Calculated properties

TiSiO4 (space group Cmmm) / r2SCAN / transverse acoustic velocity v<sub>T</sub> in polycrystalline form: 6.151 km/s / elastic-constant Debye temperature T<sub>D</sub>: 973.5 K
CuAu-ordered In<sub>0.5</sub>Ga<sub>0.5</sub>Sb / PBEsol / density: 5.633 g cm⁻³ / mean nearest-neighbour distance: 2.707 Å / a: 4.461 Å / unit-cell parameter c: 6.342 Å / ⟨d⟩ from the Ga site to its 4 NNs: 2.675 Å
cristobalite-type BPO4 (space group I-4), at 4.5 GPa / PET-OMat-S (machine-learned potential) / mean atomic volume: 10 Å³/atom [measured: BPO4 (I-4) at ambient pressure: volume = 10.38 Å³/atom (diffraction)]
B1 BaSe, pressure: 4 GPa / PBEsol / a: 6.387 Å / density: 5.515 g cm⁻³ / mean nearest-neighbour distance: 3.193 Å / minimum distance from Se to its nearest neighbors: 3.193 Å / maximum first-shell bond length around selenium: 3.193 Å / ΔV/V<sub>0</sub>: -7.934 % [measured: BaSe (Fm-3m) at ambient pressure: a = 6.6 Å; BaSe (cubic, Fm-3m) at ambient pressure: density = 5.02 g/cm³ (298 K)]